First-principles data

Measurements on CrO3 (Ama2) find a volume of 14.71 Å³/atom (diffraction). r²SCAN+U predicts that CrO3 (chromic anhydride) (Ama2) (treated as non-magnetic) has a mean atomic volume of 15 Å³/atom.
r2SCAN meta-GGA gives V2MoO8 (C2) (treated as non-magnetic) a calculated direct band gap of 1.47 eV.